hexagonal-diamond Ge (P63/mmc); DFT (PBEsol) (remark: without LO-TO splitting); top optical phonon: 286 cm-1; vs lab value: highest zone-centre phonon = 299 cm⁻¹ (4-layer polytype, powder, Raman)
Hf2Ge (I4/mcm), at 3 GPa; DFT (PBEsol); density of states within about 0.2 eV of the Fermi level: 0.386 states/eV per atom; Drude plasma energy (mean over directions): 3.874 eV; Drude plasma energy (in the basal plane): 2.972 eV; Drude plasma energy (along c): 5.230 eV; resistivity times mean free path, ρλ (mean over directions): 17.30 10⁻¹⁶ Ω m²; resistivity times mean free path, ρλ (in the basal plane): 26.84 10⁻¹⁶ Ω m²
In3ZrN4 (#221); PET-OMAD-S (machine-learned potential); volume: 12.6 Å³/atom
zinc-blende ZnSe (#216), +2% biaxial strain in the (110) plane; DFT (PBEsol); longitudinal speed of sound in a polycrystal: 4.297 km/s; transverse speed of sound in a polycrystal: 2.334 km/s; elastic Debye temperature: 273.1 K; vs lab value: unstrained ZnSe (F-43m): longitudinal speed of sound = 4.37 km/s, transverse speed of sound = 2.46 km/s, Debye temperature = 271 K (calorimetric, extrapolated to 0 K)
AlCuAg2 (#156); r2SCAN meta-GGA; elastic constant C13: 78.65 GPa; elastic constant C33: 194.8 GPa; elastic constant C44: 33.97 GPa; Drude plasma energy (mean over directions): 7.141 eV; Drude plasma energy (in the basal plane): 7.203 eV; Drude plasma energy (along c): 7.016 eV
cubic AlP, -1% uniaxial strain along [001]; PET-OMAD-S (machine-learned potential); energy relative to the unstrained cell: 0.460 meV/atom; uniaxial stress, positive in tension: -0.733 GPa
C15 Zn2Zr (#227), -3% uniaxial strain along [001], other dimensions held; WC; density of states within about 0.2 eV of the Fermi level: 1.193 states/eV per atom
Mg3NF3 (#221), -1.2% biaxial strain in the (111) plane; DFT-LDA; volume: 10.1 Å³/atom; vs lab value: unstrained Mg3NF3 (Pm-3m): volume = 10.71 Å³/atom (diffraction)
Re3Ta2 (#166); PBE+rVV10L; volume: 16.0 Å³/atom
MoVN2 (#44); PET-MAD-S 1.6 (machine-learned potential); shear modulus (Hill average): 182.6 GPa; Young's modulus (Hill average): 449.3 GPa; Poisson's ratio (Hill average): 0.231; longitudinal speed of sound in a polycrystal: 8.184 km/s; transverse speed of sound in a polycrystal: 4.843 km/s; elastic Debye temperature: 758.7 K
LiI (#225), -2% uniaxial strain along [001]; GW (G0W0@PBE); computed band gap: 5.96 eV; vs lab value: unstrained LiI (NaCl structure, Fm-3m): band gap = 6.1 eV
c-BN; DFT (PBEsol); mean lattice thermal conductivity at 300 K: 899.3 W/(m K); mean lattice thermal conductivity at 300 K with a single isotope of each element: 1902 W/(m K); vs lab value: thermal conductivity = 7.4 W/(cm K) (zinc blende, 300 K, highest experimentally achieved)
TiNb2N3 (P-6m2); PET-OMAD-S (machine-learned potential); shear modulus (Hill average): 174.2 GPa; Young's modulus (Hill average): 433.6 GPa; elastic constant C11: 507.5 GPa; elastic constant C12: 152.6 GPa; elastic constant C13: 143.3 GPa; elastic constant C33: 663.3 GPa
AlCaSiH (#156), on the lattice of SrAlSiH; DFT (PBEsol); mean distance to the nearest neighbour: 2.124 Å; mean distance from the Ca site to its 3 nearest neighbours: 2.470 Å
LaRh2Si2 (I4/mmm); revPBE; density of states within about 0.2 eV of the Fermi level: 0.524 states/eV per atom
fcc Pt; DFT (PBE); density of states within about 0.2 eV of the Fermi level: 1.883 states/eV per atom; mean Fermi velocity: 4.063 10⁵ m/s; Drude plasma energy (mean over directions): 8.510 eV; resistivity times mean free path, ρλ (mean over directions): 3.584 10⁻¹⁶ Ω m²; vs lab value: plasma energy = 5.15 eV (fcc, optical)
Ga2Ti (#139); DFT (PBEsol); energy of formation: -0.25 eV/atom
zinc-blende GaAs; PBEsol on HSE06 bands with spin–orbit coupling; electron mobility at 300 K (mean over directions): 9181 cm²/(V s); electron mobility at 300 K (in the strained plane, on average): 9181 cm²/(V s); electron mobility at 300 K (normal to the strained plane): 9181 cm²/(V s); hole mobility at 300 K (mean over directions): 400.4 cm²/(V s); hole mobility at 300 K (in the strained plane, on average): 400.4 cm²/(V s); hole mobility at 300 K (normal to the strained plane): 400.4 cm²/(V s); vs lab value: electron mobility = 8800 cm²/(V s) (cubic), hole mobility = 400 cm²/(V s) (low field)
AlB2-type NbB2 (P6/mmm), +1% uniaxial strain along [0001], other dimensions held; rev-vdW-DF2 (remark: without LO-TO splitting); top optical phonon: 810 cm-1
B2 AlRu (#221); WC; density of states within about 0.2 eV of the Fermi level: 0.778 states/eV per atom; mean Fermi velocity: 5.664 10⁵ m/s; Drude plasma energy (mean over directions): 7.875 eV; resistivity times mean free path, ρλ (mean over directions): 5.543 10⁻¹⁶ Ω m²
AgPd3 (Pm-3m); PET-OMAD-S (machine-learned potential); bulk modulus: 158 GPa
AlB2-type HfB2 (#191); r2SCAN meta-GGA; volume: 9.9 Å³/atom; vs lab value: volume = 9.90 Å³/atom (diffraction)
CaCN2 (R-3m), +1.6% biaxial strain in the (0001) plane; DFT (PBEsol); mean electron mass: 0.61 m_e
Al2MoTi3N2 (#156); MACE-MPA-0 (machine-learned potential); elastic constant C44: 120.9 GPa; Poisson's ratio (Hill average): 0.242; longitudinal speed of sound in a polycrystal: 8.008 km/s; transverse speed of sound in a polycrystal: 4.673 km/s; elastic Debye temperature: 654.4 K
SrIr2 (Fd-3m); DFT (PBEsol); Poisson's ratio (Hill average): 0.343; longitudinal speed of sound in a polycrystal: 4.171 km/s; transverse speed of sound in a polycrystal: 2.038 km/s; elastic Debye temperature: 257.3 K; vs lab value: Debye temperature = 180 K (calorimetric, T³ term of the low-temperature heat capacity)
AlScAs2 (#156); DFT-LDA; shear modulus (Hill average): 14.15 GPa; Young's modulus (Hill average): 39.61 GPa; elastic constant C11: 90.53 GPa; elastic constant C12: 48.51 GPa; elastic constant C13: 54.86 GPa
B2 PdCu (Pm-3m), +2.4% biaxial strain in the (001) plane; DFT (PBE); resistivity times mean free path, ρλ (along c): 9.570 10⁻¹⁶ Ω m²; energy relative to the unstrained cell: 4.226 meV/atom; mean in-plane stress, positive in tension: 1.922 GPa
SnGa2Li (#225); PET-OMat-S (machine-learned potential) (remark: doubtful: the cell is unstable against strain in DFT); elastic constant C11: 23.56 GPa; elastic constant C12: 45.79 GPa; elastic constant C44: -4.45 GPa
BGaP2 (#115); PET-OMAD-S (machine-learned potential) (remark: without LO-TO splitting); top optical phonon: 663 cm-1
NbWCN (P3m1); DFT (PBEsol); lattice constant a: 2.916 Å; lattice constant c: 5.715 Å; density: 11.95 g/cm³; mean distance to the nearest neighbour: 2.185 Å
α-GeTe (R3m), -3% biaxial strain in the (0001) plane, other dimensions held; DFT (PBE); lowest optical phonon at the zone centre (negative if imaginary): 104.1 cm⁻¹
RuWTiC (#186); PET-OMat-S (machine-learned potential); volume: 12.9 Å³/atom